Simulation summary

Task: estimate the HSE06@PBE result for GaAl₅As₆ in Pmm2, #25.
Answer: theoretical min. direct gap 2.071 eV

Task: estimate the GFN1-xTB (tight binding) result for GeSi₇C₈ in Pm, #6 (on the lattice of SnSi7C8).
Answer: electron effective mass m* 0.55 m_0

Task: estimate the DFT-PBEsol result for MgCdCuO3 in Cmcm.
Answer: density 5.638 g/cm^3, mean nearest-neighbor separation 2.007 Å, cell length a 3.704 Å, unit-cell edge length b 18.33 Å, c 4.307 Å and average distance from the Cu site to its 4 nearest neighbors 2.046 Å

Task: estimate the DFT-PBE result for Sc₂Y₃GaN₆ in P4mm, #99.
Answer: theoretical E_g 0.25 eV

Task: estimate the PBE+D3 result for Mg₂GeSiN₄ in Pc, #7.
Answer: formation energy -1.07 eV atom⁻¹

Q: What does MACE-MPA-0 (machine-learned potential) give for Rh₂CuAl₂ in P3m1, #156?
A: The elastic modulus C44 is 21.30 GPa, the VRH Poisson's ratio is 0.384, the speed of sound (longitudinal, polycrystalline) is 5.220 km/s, the shear sound speed (polycrystalline) is 2.268 km/s and the elastic-constant Debye temperature T_D is 306.9 K.

Q: What does DFT-PBE give for IrMoO5 in Amm2?
A: The mean density of states in a window of roughly ±0.2 eV centred on E_F is 0.278 states/eV per atom.

Task: estimate the rev-vdW-DF2 result for B6N5P in R32 (at 2 GPa).
Answer: V/N 9.8 Å3/atom

Q: What does DFT (LDA) give for Si₃Ge₂Sn in P3m1, #156 (-0.5% biaxial strain in the (0001) plane) (remark: doubtful: the gap is so narrow that the bands may be crossed or inverted)?
A: The theoretical E_g is 0.13 eV.

Q: What does SevenNet-0 (machine-learned potential) give for Li₂TaSbO₆ in R3, #146?
A: The isotropic shear modulus μ (Hill approximation) is 89.21 GPa, the Hill-averaged Young's modulus is 217.7 GPa, the elastic modulus C11 is 231.3 GPa, the elastic modulus C12 is 52.19 GPa, the elastic modulus C13 is 89.09 GPa and the elastic modulus C33 is 252.6 GPa.

Q: What does DFT-PBEsol give for VPt₂Si₃ in Pmc2₁, #26 (-2.4% biaxial strain in the (001) plane)?
A: The theoretical E_g is 0.00 eV.

Q: What does HSE06@PBE give for Cs₄PbSnSe₆ in Cm, #8?
A: The theoretical E_g is 1.88 eV.

Measurements on CoO (Fm-3m) find a volume of 9.65 Å³/atom (diffraction).
Task: estimate the PET-OMat-S (machine-learned potential) result for cobalt(II) oxide (CoO) in P6₃/mmc, #194 (remark: doubtful: it relaxed to a cell whose proportions differ from the given one's by over 8%).
Answer: V/N 9.9 Å3/atom

Task: estimate the DFT (r2SCAN) result for CoAuNi₂Si₄ in Pm, #6.
Answer: mean density of states in a window of roughly ±0.2 eV centred on E_F 0.275 states/eV per atom

Task: estimate the HSE06@PBE result for Rb₂NaYF₆ in Fm3̄m, #225 (on the lattice of Cs2NaYF6).
Answer: theoretical min. direct gap 8.350 eV

Task: estimate the MACE-MPA-0 (machine-learned potential) result for SrPbZr2O6 in Pmm2.
Answer: lowest optical-branch frequency at the BZ center (negative for an imaginary mode) 50.21 cm^-1

Task: estimate the LAK result for BaSrW₂O₈ in I4̄, #82 (remark: doubtful).
Answer: electron effective mass m* 2.05 m_0

In the lab, MnTiO3 (R-3) shows a volume of 10.89 Å³/atom (diffraction).
Task: estimate the DFT-PBE result for manganese titanate (MnTiO₃) in R3c, #161.
Answer: V/N 10.9 Å3/atom

Task: estimate the DFT-PBE result for Nb₄FeGeSi₂ in I4/mcm, #140.
Answer: magnetic moment per atom 0.28 μ_B/atom

Q: What does DFT (LDA) give for YSc2In2N5 in Imm2 (+1% biaxial strain in the (001) plane)?
A: The theoretical E_g is 0.98 eV.

Q: What does PET-MAD-S 1.6 (machine-learned potential) give for GaInAsSb in P3m1, #156?
A: The formation energy is -0.30 eV atom⁻¹.

Task: estimate the DFT (LDA) result for InN in P-6m2.
Answer: mean density of states in a window of roughly ±0.2 eV centred on E_F 0.205 states/eV per atom, mean magnitude of the group velocity on the Fermi surface 4.025 10⁵ m/s and energy relative to wurtzite 517.6 meV atom⁻¹

Task: estimate the SevenNet-0 (machine-learned potential) result for Mg₂HfSiO₆ in R3, #146.
Answer: formation energy -2.92 eV atom⁻¹

Task: estimate the SCAN result for YIn₂AlO₆ in R3, #146.
Answer: electron effective mass m* 0.32 m_0